Calculated properties

In2Pa2S5 [Cmce] by r2SCAN+rVV10 -> volume 24.4 A^3/atom
Pt2GaSe3 [P-3m1] by r2SCAN+rVV10 -> volume 19.9 A^3/atom
Ge2Ir3Y [P6/mmm] by DFT (r2SCAN) -> volume 17.0 A^3/atom
KNi(N2HS2)(CN)2 [P2_1/c] by r2SCAN+rVV10 -> volume 16.9 A^3/atom; vs measured: volume = 18.15 Å³/atom (diffraction)
YHfGe4 [Amm2] by DFT (r2SCAN) -> volume 19.5 A^3/atom
C5H12ClGaO [P21/c] by r2SCAN+rVV10 -> volume 10.2 A^3/atom
B2NiRh5Sc2 [P4/mbm] by DFT (r2SCAN) -> volume 12.9 A^3/atom
IrPt3 [P4/nmm] by DFT (r2SCAN) -> volume 15.0 A^3/atom
AuLiMgSn [F-43m] by DFT (r2SCAN) -> volume 18.2 A^3/atom; vs measured: volume = 16.89 Å³/atom (diffraction)
NaNp2S3 [Immm] by DFT (r2SCAN) -> volume 23.3 A^3/atom
AgCaSn2 [P4/mmm] by DFT (r2SCAN) -> volume 24.1 A^3/atom
Br6CsGdNa2 [R3] by r2SCAN+rVV10 -> volume 33.8 A^3/atom
MnOF [Pm] by r2SCAN+U -> volume 11.1 A^3/atom
FrCo5Se8 [C2/m] by DFT (r2SCAN) -> volume 19.6 A^3/atom
CrNbRuV [P4mm] by DFT (r2SCAN) -> volume 14.1 A^3/atom
RhTa8 [I4/mmm] by DFT (r2SCAN) -> volume 17.5 A^3/atom
As2C2NbTi3 [P3m1] by DFT (r2SCAN) -> volume 13.5 A^3/atom
AuNb5Ta4 [P4/mmm] by DFT (r2SCAN) -> volume 18.0 A^3/atom
B4Ru4Yb [I4_1/acd] by DFT (r2SCAN) -> volume 11.5 A^3/atom
Cl6K2LiRh [P-3m1] by r2SCAN+rVV10 -> volume 23.6 A^3/atom
BrCaMnO2 [C2/m] by r2SCAN+U -> volume 17.3 A^3/atom
BCuSe2 [C2/m] by DFT (r2SCAN) -> volume 18.6 A^3/atom
Ac2Mn2O3Se2 [I4/mmm] by DFT (r2SCAN) -> volume 19.1 A^3/atom
Ti2CrIr [Fm-3m] by DFT (r2SCAN) -> volume 14.4 A^3/atom